When unstrained NaCoO2 (R-3m) is measured, the highest zone-centre phonon is 586 cm⁻¹ (powder, Raman scattering). O3-NaCoO2 (R-3m) (-1.5% uniaxial strain along [0001]) was studied in PBEsol (remark: without LO-TO splitting), where its highest-frequency Γ mode without LO–TO splitting equals 581 cm^-1. Within PET-OMAD-S (machine-learned potential), Mo1 N2 V1 (P4/mmm) (remark: without LO-TO splitting) is found to have a highest-frequency Γ mode without LO–TO splitting of 548 cm^-1. In experiments on unstrained InP (zincblende, F-43m), the highest zone-centre phonon is 308.2 cm⁻¹ (4.2 K, quoted from earlier work). Within Vashishta (force field), cubic indium monophosphide (F-43m) (uniaxial [110] strain of -1.5%) (remark: without LO-TO splitting) is found to have a highest-frequency Γ mode without LO–TO splitting of 326 cm^-1. Within PBEsol, RuCu2Al (Fm-3m) (on the lattice of ZrCu2Al) (remark: without LO-TO splitting) is found to have a highest-frequency Γ mode without LO–TO splitting of 191 cm^-1. Measurements on AlAs (zinc blende, F-43m) find a highest zone-centre phonon of 363 cm⁻¹ (Raman). aluminium arsenide (P6<sub>3</sub>/mmc) was studied in rev-vdW-DF2 (remark: without LO-TO splitting), where its highest-frequency Γ mode without LO–TO splitting equals 425 cm^-1. Within PBEsol, α-tungsten hemicarbide (P-3m1) ((0001) in-plane biaxial strain of +1.6%) (remark: without LO-TO splitting) is found to have a highest-frequency Γ mode without LO–TO splitting of 639 cm^-1. Al2NP (P-4m2) (+2.4% biaxial strain in the (110) plane, other dimensions held) was studied in PET-OMAD-S (machine-learned potential) (remark: without LO-TO splitting), where its highest-frequency Γ mode without LO–TO splitting equals 497 cm^-1. Within PBE+D3(BJ), Janus SnSSe ((0001) in-plane biaxial strain of +1.5%) (remark: without LO-TO splitting) is found to have a highest-frequency Γ mode without LO–TO splitting of 296 cm^-1. Ag1 As2 Mn1 Sr1 (I-4m2) was studied in SevenNet-0 (machine-learned potential) (remark: without LO-TO splitting), where its highest-frequency Γ mode without LO–TO splitting equals 164 cm^-1. Within PBEsol, Cd2SbTaAs4 (Pmm2) (remark: without LO-TO splitting) is found to have a highest-frequency Γ mode without LO–TO splitting of 270 cm^-1. HfTi7Si8 (Pm) was studied in PET-MAD-S 1.6 (machine-learned potential) (remark: without LO-TO splitting), where its highest-frequency Γ mode without LO–TO splitting equals 445 cm^-1. Li2 Nb1 O6 V1 (P4/m) was studied in SevenNet-l3i5 (machine-learned potential) (remark: without LO-TO splitting), where its highest-frequency Γ mode without LO–TO splitting equals 824 cm^-1.